Computed values

Compound & Symmetry & Case & Method & Remark & Result & experiment \\
\hline
Al2AsP & P-4m2 & -1.5% uniaxial strain along [110] & r2SCAN & - & elastic strain energy 1.314 meV per atom; uniaxial stress (+ tensile, − compressive) -1.259 GPa & - \\
GaIn2ScO6 & R3 & -2% strain applied along the [1-100] axis & PBEsol & - & unit-cell edge length c 14.28 Å; density 6.334 g cm⁻³; mean distance to the closest neighbouring atom 2.020 Å; minimum first-shell distance around Sc 2.036 Å; longest Sc bond length in the first coordination shell 2.186 Å; ⟨ε_⊥⟩ 0.694 % & - \\
SiC3 & R3m & (0001) in-plane biaxial strain of +1.5% & PBEsol & - & elastic strain energy 7.254 meV per atom; direction-averaged in-plane stress σ_ip (positive for tension) 9.466 GPa & - \\
GaSe (gallium selenide) & I4/mcm & +1.2% strain applied along the [110] axis & r2SCAN & - & mean atomic volume 24 Å^3/atom & unstrained GaSe (P63/mmc): volume = 24.13 Å³/atom (diffraction) \\
ilmenite magnesium metastannate & - & - & r2SCAN+D3(BJ) & - & Voigt–Reuss–Hill shear modulus 86.81 GPa; Young's modulus (Voigt–Reuss–Hill average) 221.4 GPa; second-order elastic constant C11 313.6 GPa; second-order elastic constant C12 132.3 GPa; second-order elastic constant C13 88.33 GPa & - \\
SnIn2SiO6 & I4/m & - & MACE-MPA-0 (machine-learned potential) & - & lowest zone-center optical phonon frequency (negative if imaginary) -130.9 1/cm & - \\
Al2Co & P-3m1 & spins antiparallel between neighbouring (10-11) planes & LDA & - & density 4.813 g cm⁻³; mean distance to the closest neighbouring atom 2.403 Å & - \\
GaAl5P3As3 & P3m1 & - & PET-OMat-S (machine-learned potential) & - & Voigt–Reuss–Hill shear modulus 42.97 GPa; Young's modulus (Voigt–Reuss–Hill average) 107.6 GPa; second-order elastic constant C11 137.1 GPa; second-order elastic constant C12 43.97 GPa; second-order elastic constant C13 35.57 GPa; second-order elastic constant C33 147.8 GPa & - \\
SnTi2PbO6 & P4/mmm & - & PBE & - & calculated minimum direct band gap 1.299 eV & - \\
RuFe7 & P-6m2 & at 4 GPa & SCAN & doubtful & near-Fermi-level density of states (DOS, window half-width ≈ 0.2 eV) 1.032 states/eV per atom & - \\
Ti & P6/mmm & - & PBEsol & - & incompressibility 121 GPa & bulk modulus = 138 GPa (ω) \\
GeSi5C6 & P3m1 & fixed SnSi5C6 cell & PBEsol & - & calculated minimum direct band gap 2.974 eV & - \\
PtTaMn6N2 & P4/mmm & - & PET-OMat-S (machine-learned potential) & - & Voigt–Reuss–Hill shear modulus 87.24 GPa; Young's modulus (Voigt–Reuss–Hill average) 214.7 GPa; second-order elastic constant C11 265.9 GPa; second-order elastic constant C12 76.34 GPa; second-order elastic constant C13 67.86 GPa; second-order elastic constant C33 240.1 GPa & - \\
Hg2Ag3Zr3 & Pmm2 & - & PBEsol & - & mean atomic volume 19 Å^3/atom & - \\
Mo2WNbS8 & Pmm2 & -3% [100] uniaxial strain, lateral dimensions fixed & PBE+D3(BJ) & - & calculated bandgap energy 0.0 eV & - \\
HfSe2 (hafnium diselenide) & - & sheet, under an in-plane biaxial strain of +1% & HSE06 & - & E_vac − E_VBM 6.1 eV & - \\